Simulation summary

Formula & Space group & Functional & Remark & Calculated band-gap energy [eV] & observed \\
\hline
HoIr2Si & I41/amd, tetragonal & PBE & 4f levels left out & 0.00 & - \\
CaMg3Se4 & Pm, monoclinic & HSEsol & - & 3.39 & - \\
RbNaSiF6 & P42/mmc, tetragonal & DD-r2SCANH with spin-orbit coupling & - & 14.16 & - \\
KAuTe & Pmma, orthorhombic & rev-vdW-DF2 & - & 1.34 & - \\
YPt4Be4 & P42/nmc, tetragonal & r2SCAN & - & 0.00 & - \\
BaH3BO4 & R3 & r2SCAN+rVV10 & - & 4.96 & - \\
KInSe2 & I4/mcm, tetragonal & HSE06 & - & 2.67 & KInSe2 (C2/c): optical gap = 2.71 eV (at an unstated temperature, from a Tauc plot of absorption, on a film) \\
CrPS & Pmn21, orthorhombic & r2SCAN & - & 0.60 & - \\